DFT results

DFT-PBEsol gives monoclinic GeSi₅N₈ (space group Pm, No. 6) a minimum optical phonon frequency ω_min at the Γ point (imaginary modes negative) of 151.0 cm^-1, a one-third of the trace of the high-frequency dielectric tensor of 4.423 and a mean long-wavelength refractive index of 2.103.

rev-vdW-DF2 predicts that L12 Ni₃Fe ((001) in-plane biaxial strain of +1%) has a magnetic moment of 1.16 μB per atom. In experiments on unstrained Ni3Fe (Pm-3m), the saturation moment per atom is 1.183 μB (magnetic induction).

PET-MAD-S 1.6 (machine-learned potential) gives monoclinic yttrium scandium indium nitride (Y₂ScInN₄) (space group C2/m, No. 12) ((100) in-plane biaxial strain of +1%) a ΔE vs. the undeformed cell of 3.122 meV/atom and a ⟨σ∥⟩ (tension positive) of 3.698 GPa.

PET-OMat-S (machine-learned potential) gives half-Heusler MgAuSn a Hill-averaged shear modulus GH of 10.05 GPa, a Young's modulus (Voigt–Reuss–Hill average) of 28.63 GPa, an elastic stiffness c11 of 72.55 GPa, an elastic stiffness c12 of 57.43 GPa, an elastic stiffness c44 of 12.17 GPa and a VRH Poisson's ratio of 0.424.

PBE+U gives Cu2ScGaO4 (space group P-3m1) (remark: doubtful) a hole conductivity effective mass (directional harmonic mean) of 2.471 m_0.

DFT-PBEsol predicts that zinc-blende ScN (space group F-43m) has a VRH Poisson's ratio of 0.365, a longitudinal wave speed cL in a polycrystal of 7.778 km s⁻¹, a transverse sound velocity vt of the polycrystalline aggregate of 3.585 km s⁻¹ and an elastic Debye temperature θD of 496.3 K. In the lab, ScN (Fm-3m) shows a Debye temperature of 721 K.

PET-OMAD-S+D3(BJ) (machine-learned potential) predicts that orthorhombic LaTaO₄ ((001) in-plane biaxial strain of +1.2%) has a ΔE vs. the undeformed cell of 3.094 meV/atom and a ⟨σ∥⟩ (tension positive) of 3.020 GPa.

DFT-PBEsol predicts that tetragonal CoAl₄ intermetallic (space group I4/m, No. 87) has a mean atomic volume of 13.9 Å³ per atom.

DFT (LDA) gives graphite (C) (space group P6₃/mmc, No. 194) ((0001) in-plane biaxial strain of +2%) a mean atomic volume of 9.0 Å³ per atom. Measurements on unstrained C (P63/mmc) find a volume of 8.82 Å³/atom (diffraction).

MACE-MPA-0 (machine-learned potential) predicts that hexagonal rubidium lithium oxide (RbLiO) (space group P6₃/mmc, No. 194) has an elastic stiffness c44 of 24.00 GPa, a VRH Poisson's ratio of 0.240, a longitudinal wave speed cL in a polycrystal of 4.784 km s⁻¹, a transverse sound velocity vt of the polycrystalline aggregate of 2.799 km s⁻¹ and an elastic Debye temperature θD of 367.6 K.

PBEsol+D3(BJ) predicts that rhombohedral ZnSiN₂ (space group R3m, No. 160) has an electron effective mass m* of 0.22 m_0.

WC predicts that tetragonal copper selenide (Cu₃Se₂) (space group P4mm, No. 99) has a minimum optical phonon frequency ω_min at the Γ point (imaginary modes negative) of 85.62 cm^-1.

DFT-PBEsol gives monoclinic hafnium ruthenium nickel silicide (HfRu₂NiSi₄) (space group Pm, No. 6) (+1% uniaxial strain parallel to [001]) a mean atomic volume of 14.1 Å³ per atom.

DFT-PBEsol predicts that tetragonal SrCaGaSbO₆ (space group I-4, No. 82) has a formation energy from the elements of -2.34 eV/atom.

DFT (r2SCAN) gives orthorhombic SrCaTiMnO₆ (space group Pmmm, No. 47) ((001) in-plane biaxial strain of +1.5%) a magnetic moment of 0.30 μB per atom.

DFT-PBEsol predicts that Sc3RuIr2P3 (space group Amm2) has a maximum distance from P to its first-shell neighbors of 2.709 Å.